crystal, space group, case, theory, remark, result, measured
Fe2S3, R-3c, +3% uniaxial strain along [0001], PBE, -, volume 14.0 A^3/atom, -
half-Heusler CoSbTi, -, +1.2% uniaxial strain along [110], r²SCAN, -, total (electronic + ionic) dielectric constant 29.6, -
Ag2Br6Se, No. 225, -, SevenNet-0 (machine-learned potential), without LO-TO splitting, top zone-centre optical mode 170 cm^-1, -
Fe3Sn, No. 221, -, LDA (VWN), -, density of states N(E) averaged over approximately EF ± 0.2 eV 0.907 states/eV per atom; mean carrier speed at the Fermi energy 2.168 10⁵ m/s; spin polarization near EF -68.13 %; maximum spin magnetic moment on a single atom 2.153 μ_B, "Fe3Sn (P63/mmc): ordered moment 2.27 μB (single crystal, for Fe, 2 K, SQUID saturation magnetisation per Fe)"
Al2Bi3In2P, No. 25, on the lattice of In2Al2PSb3, PBEsol, doubtful, density of states N(E) averaged over approximately EF ± 0.2 eV 0.027 states/eV per atom, -
tetrataenite (FeNi), -, -, PBE, -, density of states N(E) averaged over approximately EF ± 0.2 eV 0.632 states/eV per atom; mean carrier speed at the Fermi energy 4.603 10⁵ m/s; spin polarization near EF -45.15 %; maximum spin magnetic moment on a single atom 2.649 μ_B; energy difference ΔE with respect to the C2/m phase -38.31 meV per atom, "FeNi (alloy, Fm-3m): ordered moment 2.6 μB (for Fe, neutron diffuse scattering)"
Al2COTi4, No. 164, -, PBEsol, -, volume 13.2 A^3/atom, -
ordered MgSn0.5Ge0.5O3, No. 146, "+1.6% uniaxial strain along [1-100], other dimensions held", vdW-DF-C09, -, me* 0.29 mₑ, -